First-principles data

wurtzite aluminum arsenide (#186) by DFT (r2SCAN) => formation energy -0.63 eV per atom [experiment: AlAs (zincblende, F-43m): formation enthalpy = -116.3 kJ/mol (300 K)]
trigonal V8Ga2C3N3 (#164) by r²SCAN+D3(BJ)-ATM => formation energy -0.84 eV per atom
monoclinic Ca3Y3AsP2S3 (#8) by hybrid DFT (HSE06) => formation energy -2.00 eV per atom
tetragonal Nb5S2 (#139) by MACE-MPA-0 (machine-learned potential) => formation energy -0.59 eV per atom
Ti2Co3Ga (P-3m1) by r²SCAN+rVV10 (remark: doubtful: it includes the strain energy of another functional's geometry) => formation energy -0.50 eV per atom
tetragonal Ti5RhSb2 (#140) by vdW-DF3-opt2 (remark: doubtful: it includes the strain energy of another functional's geometry) => formation energy -0.53 eV per atom
orthorhombic CsKPb2Br6 (#38) by PET-MAD-S 1.6 (machine-learned potential) => formation energy -1.60 eV per atom
hexagonal Y3PtIn3Sn2 (#189) by optPBE-vdW (remark: doubtful: it includes the strain energy of another functional's geometry) => formation energy -0.67 eV per atom
U2MoWB8 (Amm2) by DFT (LDA) (remark: doubtful) => formation energy -0.50 eV per atom
Ge3PO4F3 (P1) by DFT (PBEsol) => formation energy -1.91 eV per atom
LaNi4Si2 (I4/mcm) by OFR2 (remark: doubtful: it includes the strain energy of another functional's geometry) => formation energy -0.59 eV per atom
orthorhombic SrNiGe2 (#65) by DFT (PBEsol) => formation energy -0.54 eV per atom
tetragonal Sc4TiIn5 (#123) by r²SCAN+rVV10 (remark: doubtful: it includes the strain energy of another functional's geometry) => formation energy -0.52 eV per atom
tetragonal NiAu4Zn3 (#123) by DFT (r2SCAN) => formation energy -0.14 eV per atom
tetragonal Ca4MgAg (#123) by hybrid DFT (HSE06) => formation energy -0.11 eV per atom
tetragonal Ba3CaSr2Fe2O12 (#81) by vdW-DF (remark: doubtful: it includes the strain energy of another functional's geometry) => formation energy -2.35 eV per atom
rhombohedral sodium hexachloropalladate(IV) (#148) by rVV10 => formation energy -1.24 eV per atom
G-phase Ti6Ni7Al16 by OFR2 (remark: doubtful: it includes the strain energy of another functional's geometry) => formation energy -0.58 eV per atom
tetragonal Mg4La3 (#139) by DFT (r2SCAN) => formation energy -0.06 eV per atom
monoclinic MgCdZnO3 (#10) by DFT (PBEsol) => formation energy -1.65 eV per atom
tetragonal ScZr4In5 (#123) by DFT (r2SCAN) => formation energy -0.46 eV per atom
tetragonal TiNbSe (#129), two-dimensional crystal, layer number N = 1 by r²SCAN+D3(BJ) => formation energy -0.79 eV per atom
rhombohedral Ga7Te10 (#155) by hybrid DFT (HSE06) (remark: doubtful: it includes the strain energy of another functional's geometry) => formation energy -0.43 eV per atom [experiment: formation enthalpy = -958 kJ/mol (relying on a tabulated enthalpy of Ga₂Te₃, at 298 K, by the electromotive force method)]
tetragonal MgZnCdHgTe4 (#82) by SCAN+rVV10 => formation energy -0.49 eV per atom